Q: What does r2SCAN+U give for the (11-1) facet of M'-type lutetium orthotantalate?
A: The E_surf is 1.0 J m⁻².

Task: estimate the the study of a defect (r2SCAN+rVV10, against HSE06's band edges) result for Fe at the In position (Fe_In) in CuAu-ordered In0.5Ga0.5Sb.
Answer: mid-gap defect formation energy in the most favourable chemical-potential limit 1.26 eV

Q: What does r2SCAN+U+rVV10 give for Ni3Ge2O5(OH)4 (P31m) (remark: the magnetic order is undecided)?
A: The magnetization M is 0.3 μ_B/atom.

Task: estimate the r2SCAN result for the (110) facet of UNi4Pt (F-43m) (remark: on (110)).
Answer: r2SCAN activation energy for H2O dissociation from the gas phase 0.00 eV

Task: estimate the HSE06 result for Ba3Pd2As3 (Cmcm).
Answer: calculated E_gap 0.0 eV

Q: What does the study of doping limits (r2SCAN, against HSE06's band edges) give for LiYOSe (P4/nmm)?
A: The n-type doping limit below the conduction band minimum is 0.13 eV and the lowest Fermi level attainable by p-type doping, referenced to the VBM is 0.09 eV.

Task: estimate the r2SCAN result for interstitial C in CaCu6O8 (Fm-3m).
Answer: volume occupied by a single inserted C atom 45.7 Å^3 and change in total magnetization of the cell upon insertion of one C atom 0.23 μB

Q: What does HSE06 give for a neutral O vacancy in Tl2SnO3 (Pnma) (O-rich)?
A: The formation energy is 3.1 eV.

Task: estimate the r2SCAN result for B2AsP (I-42d) (remark: no self-trapped carrier was found).
Answer: hole self-trapping energy 0.00 eV

Q: What does HSE06 give for Na2Zn2Si2O7 (Ama2)?
A: The calculated E_gap is 5.3 eV.

Task: estimate the r2SCAN+rVV10 result for CuMg8Cd16Zn7Se32 (C2).
Answer: atomic volume 26 A^3/atom

Q: What does r2SCAN give for the (1-22) facet of Li3Cu8 (P-1)?
A: The E_surf is 1.2 J m⁻².

Task: estimate the r2SCAN result for Sr2DyTaO6 (P2_1/c).
Answer: volumetric mass density 7.24 g/cm³ and ΔE vs. competing phases -44 meV/atom

Q: What does r2SCAN+rVV10 give for Sc2ZrN (Immm)?
A: The E_form is -1.0 eV/atom.

Task: estimate the r2SCAN result for the (130) facet of Nb3PN (Cmcm).
Answer: E_surf 1.4 J m⁻²

Q: What does the study of doping limits (r2SCAN+rVV10, against HSE06's band edges) give for BaSn2P2 (R-3m)?
A: The n-type doping limit below the conduction band minimum is 0.22 eV, the lowest Fermi level attainable by p-type doping, referenced to the VBM is -1.57 eV and the min(n-type doping limit below CBM, p-type doping limit above VBM) is -1.57 eV.

Task: estimate the r2SCAN result for SrCdGe (Pnma).
Answer: volumetric mass density 5.89 g/cm³, ΔE vs. competing phases -36 meV/atom, E_coh 2.81 eV/atom and density of states at the Fermi level 0.09 per eV per atom

Task: estimate the r2SCAN result for YB (R-3m).
Answer: E_form -0.4 eV/atom

Q: What does RPBE give for the (100) surface of AgSbTe (C2/m) (remark: relaxed again to a volume 9% larger than its try's)?
A: The RPBE-calculated hydrogen adsorption energy ΔE_H* is 0.51 eV.

Experiment gives CrCoPt2 (P4/mmm) a volume of 13.66 Å³/atom (diffraction).
Task: estimate the r2SCAN result for CrCoPt2 (P4/mmm).
Answer: atomic volume 14 A^3/atom

Task: estimate the r2SCAN result for a neutral N vacancy in NaGeN (P63mc).
Answer: vacancy-induced Δμ_tot 1 μB

Q: What does RPBE give for η2-CuAl (C2/m)?
A: The energy of adsorption of Cl minus that of OH using the Hammer–Hansen–Nørskov revised PBE (RPBE) functional is 0.025 eV.

Q: What does RPBE give for the (110) surface of Pd2MnSn (Fm-3m) (slab: large)?
A: The RPBE-calculated hydrogen adsorption energy ΔE_H* is -0.19 eV, the RPBE-calculated adsorption energy E_ads for CO is -0.626 eV and the energy of adsorption of H minus that of CO using the Hammer–Hansen–Nørskov revised PBE (RPBE) functional is 0.44 eV.

Q: What does r2SCAN give for Hf7Nb (P-6m2) (no spin)?
A: The E_form is 0.1 eV/atom.

Task: estimate the HSE06+D3 result for Li2MgGeTe4 (I-4).
Answer: atomic volume 29 A^3/atom

Task: estimate the r2SCAN+D4 result for the (010) surface of BiAlSe3 (Ama2).
Answer: ionisation energy 6.1 eV

Q: What does r2SCAN give for SrY (P-3m1)?
A: The atomic volume is 42 A^3/atom.

Q: What does HSEsol give for Sc16Ge7BSe32 (P-43m)?
A: The atomic volume is 24 A^3/atom.

Q: What does r2SCAN, of the electrons alone, at long wavelengths give for Mg2ZnO3 (P-3m1)?
A: The refraction index is 1.859 and the birefringence magnitude is 0.018.

Task: estimate the r2SCAN result for the (10-1) facet of Mo2SbS2 (P2_1/m).
Answer: adsorption energy of the undissociated H2O molecule with the r²SCAN meta-GGA -0.67 eV

Q: What does r2SCAN give for ZrCuSn (Pnma)?
A: The E_form is -0.4 eV/atom.

In experiments on CuGaTe2 (I-42d), the electronic permittivity is 8 (chalcopyrite, from refractive index squared).
Q: What does r2SCAN give for chalcopyrite CuGaTe2 (I-42d)?
A: The clamped-ion permittivity ε_∞ computed with the r2SCAN functional is 11.46.